CdSiPBi in I212121
functional: HSE06 hybrid DFT
V/N: 26.6 Å³ per atom

ordered Cs0.5Na0.5GeF3 in Pm
functional: PET-MAD-S 1.6 (machine-learned potential)
Hill-averaged shear modulus G_H: 5.62 GPa
polycrystalline Young's modulus (Hill): 13.77 GPa
Voigt-Reuss-Hill Poisson ratio ν_VRH: 0.226
polycrystalline longitudinal sound velocity: 2.327 km/s
polycrystalline transverse sound velocity: 1.384 km/s
Debye temperature derived from elastic moduli: 159.3 K

vacancy-ordered double perovskite Cs2PtBr6 in Fm-3m
functional: SCAN
theoretical smallest direct gap: 1.686 eV
experiment: optical gap = 1.88 eV (powder)

MgScCu2 in P4/mmm
functional: DFT (PBEsol)
elastic constant C13: 63.16 GPa
elastic constant C33: 118.7 GPa
elastic constant C44: 51.73 GPa
isotropically averaged Drude plasma energy: 5.860 eV
ħω_p,ab: 5.686 eV
unscreened plasma frequency along c: 6.193 eV

Ga2SeS2 in Cm
functional: PET-MAD-S 1.6 (machine-learned potential)
V/N: 25.1 Å³ per atom

GdSiO in C2/m, ε_[11-20] = -1%, uniaxial
functional: DFT (PBEsol)
longest Si–X distance (X = first-shell neighbor): 2.398 Å
mean transverse strain ε_trans: 0.275 %

In4AlP4As in Imm2
functional: PBEsol+D3(BJ)
remark: doubtful: it includes the strain energy of another functional's geometry
formation enthalpy: -0.19 eV atom⁻¹

Ag2Cu2TiTe4 in I-42m
functional: HSE06 hybrid DFT
theoretical band gap: 1.64 eV

LiPdIn2 in Fm-3m
functional: DFT (PBEsol)
ρ: 8.245 g/cm^3
average nearest-neighbor distance ⟨d_NN⟩: 2.820 Å
lattice parameter a: 6.513 Å
average Pd-site bond length (8 nearest neighbors): 2.820 Å

ZnAl4As4Se in R3m
functional: PET-OMat-S (machine-learned potential)
Hill-averaged shear modulus G_H: 37.62 GPa
polycrystalline Young's modulus (Hill): 94.26 GPa
elastic constant C11: 120.4 GPa
elastic constant C12: 38.15 GPa
elastic constant C13: 31.37 GPa
elastic constant C33: 129.5 GPa

Ba2Sb in Fm-3m
functional: DFT-LDA
elastic constant C44: 5.67 GPa
Voigt-Reuss-Hill Poisson ratio ν_VRH: 0.375
polycrystalline longitudinal sound velocity: 2.788 km/s
polycrystalline transverse sound velocity: 1.245 km/s
Debye temperature derived from elastic moduli: 119.2 K

ordered Si0.5Ge2.5P4 in Cc
functional: r2SCAN meta-GGA
V/N: 21.8 Å³ per atom

BaPbTe2 in R-3m
functional: DFT-LDA
remark: doubtful: it includes the strain energy of another functional's geometry
formation enthalpy: -1.01 eV atom⁻¹

Cu4TiTe4 in I-42m, +1.5% axial strain along [110] at fixed cross-section
functional: r2SCAN meta-GGA
theoretical smallest direct gap: 1.307 eV

AuGa2AlSb4 in C2/m
functional: r2SCAN meta-GGA
min. optical phonon freq. at Γ (imag. as negative): 42.68 cm^-1

HfNbSe4 in P2/m
functional: r²SCAN+D3(BJ)
V/N: 23.4 Å³ per atom